Q: What does PBEsol give for a neutral Si vacancy in LaNi2Si (R-3m) (32-atom cell)?
A: The average DOS within approximately ±0.4 eV of the Fermi level is 0.750 states/eV per atom.

Task: estimate the PET-OMAD-S (machine-learned potential) result for an AlAsGaN(11-20) slab (#160) (7.1 Å thick).
Answer: specific surface energy 0.32 J/m2

Task: estimate the PBE0@PBE result for a (10-10)-oriented film of boron nitride (slab thickness of about 9 Å).
Answer: conduction band minimum below the vacuum level 1.64 eV

Q: What does PBE give for antifluorite Rb2Se (Fm-3m)?
A: The electron band mass is 0.32 m_0.

Q: What does PBEsol give for an Al2NP(11-20) slab (#156) (3.5 Å thick)?
A: The conduction band minimum below the vacuum level is 3.16 eV.

Q: What does r2SCAN give for an Au2LaSi2(100) slab (#139) (8.8 Å thick)?
A: The WF is 4.03 eV.

Task: estimate the r2SCAN result for N6Sc5Y (#10).
Answer: E_form -2.15 eV/atom

Task: estimate the PBE result for a neutral Zn-on-Hg antisite (site 3 of 3) in MgHg3ZnTe5 (Imm2) (30-atom cell, from the pure elements) (remark: doubtful: it includes the strain energy of another functional's geometry).
Answer: energy of formation -0.44 eV

Q: What does HSE06@PBE give for a sheet of Ge2Sb2S5 (P-3m1) (2 layers)?
A: The computed minimum vertical band gap is 0.811 eV.

Q: What does PW91 give for S8Sn3W (#166)?
A: The average DOS within approximately ±0.4 eV of the Fermi level is 0.400 states/eV per atom.

Task: estimate the PBE result for cubic Laves phase Fe2Hf.
Answer: cell length a 6.981 Å
Experiment gives it a = 7.02 Å.

Task: estimate the vdW-DF-cx result for a neutral P vacancy (V_P) (site 3 of 4) in Mo4P6TaW (#25) (relative to the pure elements, supercell of 24 atoms) (remark: doubtful: it includes the strain energy of another functional's geometry).
Answer: energy of formation 3.51 eV